First-principles data

Task: estimate the PBE result for the (11-20) surface plane of η-Hf3N2 (R-3m, rhombohedral) (11.3 Å slab).
Answer: surface formation energy 2.4 J/m^2

Q: What does PBEsol give for Au incorporated on the Pd sublattice (next to 2 Pd, 8 Si and 4 Ti) in TiMoPd2Si4 (P4/mmm, tetragonal) (sublattice concentration 1/8)?
A: The D(E) averaged from about 0.4 eV below to about 0.4 eV above E_F is 0.482 states/eV per atom.

Q: What does PBE+D3(BJ) give for a sheet of HfZrSnSe6 (P312) (2 layers)?
A: The average nearest-neighbor distance is 2.685 Å, the thickness between the outermost atoms is 9.338 Å and the mean interlayer distance is 6.135 Å.

Task: estimate the HSE06 result for the (0001) surface plane of α-quartz germanium oxide (9.5 Å slab).
Answer: computed minimum direct energy gap 5.237 eV
Measurements on bulk GeO2 (hexagonal, quartz type, P3121) find a band gap of 6.6 eV.

Task: estimate the PET-MAD-S 1.6 (machine-learned potential) result for TiHfCN (P4/mmm).
Answer: B_0 228 GPa

Q: What does r²SCAN give for a neutral Cu vacancy in IrCuAl4 (R-3m) (24-atom cell, from the pure elements)?
A: The defect formation energy is 1.5 eV.

Q: What does PBE+D3(BJ) give for P incorporated on the Se sublattice (site 6 of 6) in SnPt3S2Se6 (P3m1, trigonal) (sublattice concentration 1/24)?
A: The D(E) averaged from about 0.4 eV below to about 0.4 eV above E_F is 0.207 states/eV per atom.

Task: estimate the LDA result for an isolated sheet of HfSSe (P2/m, monoclinic) (thickness of 2 layers).
Answer: electron band mass 0.33 m_0

Q: What does LDA give for the (0001) surface plane of hcp cobalt (11.9 Å slab)?
A: The magnetization M is 1.6 μB per atom.

Task: estimate the PBE+rVV10L result for Pt (Fm-3m).
Answer: cell volume per atom 15 Å³ per atom
In experiments on it, the volume is 15.09 Å³/atom (diffraction).

Task: estimate the PBE+D3(BJ) result for a neutral O vacancy in alpha-PbO2-type silicon dioxide (Si-rich limit, 24-atom supercell).
Answer: defect formation energy 2.5 eV

Task: estimate the PBE result for a neutral H interstitial in In3Ga2Sb2As3 (Cm) (30-atom cell, from the pure elements).
Answer: defect formation energy 0.8 eV

Task: estimate the PBEsol result for a neutral monovacancy in fcc copper (supercell size: 27 atoms, reference: pure elements).
Answer: defect formation energy 1.1 eV
In experiments on Cu (Fm-3m), the vacancy formation energy is 1.17 eV (monovacancy, trapping model analysis, positron annihilation).

Task: estimate the PBE result for KInTe2 (I4/mcm, tetragonal).
Answer: cell length a 8.796 Å, c 7.426 Å, crystal density 4.730 g/cc, average nearest-neighbor distance 3.067 Å and minimum distance between any two atoms 2.852 Å
In experiments on it, a = 8.52, c = 7.39 Å (diffraction).

Task: estimate the MACE-MPA-0 (machine-learned potential) result for the (001) surface plane of SnGeO4 (P-421m, tetragonal) (12.2 Å slab).
Answer: surface formation energy 2.1 J/m^2

Task: estimate the PBE result for Al incorporated on the Zn sublattice in MnZnS2 (Cm, monoclinic) (sublattice concentration 1/8).
Answer: cell length a 6.597 Å, unit-cell parameter b 3.863 Å, c 6.790 Å, ⟨d_NN⟩ (dopant site, 4-fold coordination) 2.297 Å and relative change in volume per atom -0.616 %

Task: estimate the RPBE result for the (100) surface plane of SnSiO4 (Pmn21, orthorhombic) (4.5 Å slab).
Answer: computed energy band gap 0.0 eV

Task: estimate the PBEsol result for the (10-10) surface plane of Ga3Sc2AlN6 (P31m, trigonal) (14.8 Å slab).
Answer: surface formation energy 1.5 J/m^2

Q: What does r²SCAN+D3(BJ) give for tetradymite-type Sb2SeTe2 (remark: doubtful: the k-points may have missed a band edge, or a crossing of bands)?
A: The computed E_gap (HOMO-LUMO) is 0.069 eV.

Q: What does PBEsol give for K4Se5S (Cm, monoclinic)?
A: The directionally averaged hole effective mass (harmonic mean) is 1.635 m_0, the Voigt–Reuss–Hill shear modulus is 10.50 GPa, the VRH Young's modulus is 26.32 GPa, the maximum phonon frequency at Γ (simulation cell) is 326.9 cm-1, the ΔE_mix vs. Cmc21 K2S3 and Cmc21 K2Se3 is 18.00 meV/atom and the VRH Poisson's ratio is 0.253.

Q: What does PBE give for the (110) surface plane of CsCl-type HfCo (13.2 Å slab) (remark: not the ground state; doubtful)?
A: The D(E) averaged from about 0.2 eV below to about 0.2 eV above E_F is 0.777 states/eV per atom, the spin polarization near E_F is 5.96 % and the highest spin moment of any atom is 0.743 μB.

Q: What does PBE give for In2AlGaO6 (R3, rhombohedral) (remark: doubtful: the cell and its end members may not have kept one structure)?
A: The ΔE_mix vs. R3c InAlO3 and R3c InGaO3 is 3.762 meV/atom.

Task: estimate the PET-MAD-S 1.6 (machine-learned potential) result for Si incorporated on the P sublattice in In4AsP3 (P-43m, cubic) (sublattice concentration 1/12).
Answer: ΔE_sub 1.6 eV

Q: What does SevenNet-0 (machine-learned potential) give for a neutral Hf vacancy in SnHfO4 (Cmmm, orthorhombic) (supercell size: 24 atoms, reference: pure elements)?
A: The defect formation energy is 16.7 eV.